Calculated properties

Formula, Symmetry, Case, experiment, Method, Volume [Å³/atom]
NbRu₃O₈, R3̄, uniaxial strain ε = -3.6% along [11̄00], -, MACE-MPA-0 (machine-learned potential), 10.3
PtPdSi2, Pmn21, -, -, PET-MAD-S 1.6 (machine-learned potential), 14.9
ordered Ge₀.₈₇₅Si₀.₁₂₅, Pmm2, under biaxial strain of -3% in the (100) plane, -, DFT-LDA, 20.6
SrGe2Si2, P-3m1, -, -, DFT (r2SCAN), 22.9
TlAl₂CP, P4mm, -, -, rev-vdW-DF2, 19.9
MnP-type NiSi, Pnma, under biaxial strain of -1% in the (010) plane, unstrained NiSi (Pnma): volume 12.15 Å³/atom (diffraction), MACE-MPA-0 (machine-learned potential), 12.0
NiFe, P6̄m2, uniaxial strain ε = -2.4% along [11̄00], unstrained NiFe (P4/mmm): volume 11.49 Å³/atom (diffraction), EAM (force field), 10.6
BaGa₂H₂, P3̄m1, -, volume 17.40 Å³/atom (diffraction), DFT (r2SCAN), 17.5
ordered Hf₀.₅Ti₀.₅Mo, P2/m, external pressure of 3 GPa, -, DFT (PBE), 16.9
AgCu, P3m1, under biaxial strain of -1.5% in the (112̄0) plane, -, DFT (r2SCAN), 14.4
Ti₆CN₅, C2/m, under biaxial strain of -1% in the (100) plane, -, DFT (PBEsol), 9.3
YScSi₂O₇, C2, under biaxial strain of -1.5% in the (001) plane, -, DFT (PBE), 12.3
ZrRuPtSi2, I-4m2, -, -, PET-OMat-S (machine-learned potential), 15.8
Na₂Al₂SiSb, P4mm, -, -, PET-OMat-S (machine-learned potential), 24.1
Sr₂CaO₃, P3̄m1, under biaxial strain of -1.2% in the (0001) plane, -, rigid-ion Morse (force field), 15.6
NaFe₆Ag₄, Fddd, -, -, DFT (PBE), 17.3
Si2CN4, Aea2, +1.2% biaxial strain in the (001) plane, -, MACE-MPA-0+D3(BJ) (machine-learned potential), 13.6
Ru, Im-3m, -, Ru (P63/mmc): volume 13.57 Å³/atom (diffraction), DFT (PBEsol), 13.7
SnPb₂SiO₈, Cmm2, -, -, SevenNet-0+D3(BJ) (machine-learned potential), 12.0
Si5CGe4, Imm2, +1% biaxial strain in the (001) plane, -, r2SCAN+rVV10, 18.8
Ca₂Sc₂CAs₂, P6̄m2, uniaxial strain ε = +3.6% along [0001], -, DFT (r2SCAN), 23.9
LaCu₃S₃, R3̄, -, -, DFT (PBEsol), 18.1
Zr₂CN, Imma, -, -, PET-OMAD-S (machine-learned potential), 12.2
Hf2TiO6, I4/mmm, at 16 GPa, -, DFT (PBEsol), 9.6
ordered Cd₀.₅Zn₀.₅Te, P3m1, -, -, DFT (r2SCAN), 31.9
Ca₈ZnSnO₁₀, R3̄m, -, -, MACE-MPA-0 (machine-learned potential), 14.0
Ru₅Rh, P3̄m1, under biaxial strain of +1.2% in the (0001) plane, -, r2SCAN+rVV10, 13.7
Al4HfTiO10, Amm2, -1.2% biaxial strain in the (001) plane, -, DFT (r2SCAN), 10.4
NbTi2TaSi4, Pmmm, at 16 GPa, -, DFT (PBEsol), 13.7
ordered Ge₀.₇₅Si₀.₂₅, P3m1, -, -, GFN1-xTB (tight binding), 23.7
B₄N₃P, Pmm2, -, -, DFT-LDA, 10.3
ordered Ge₀.₈Si₀.₂, Imma, -, -, DFT (PBEsol), 22.1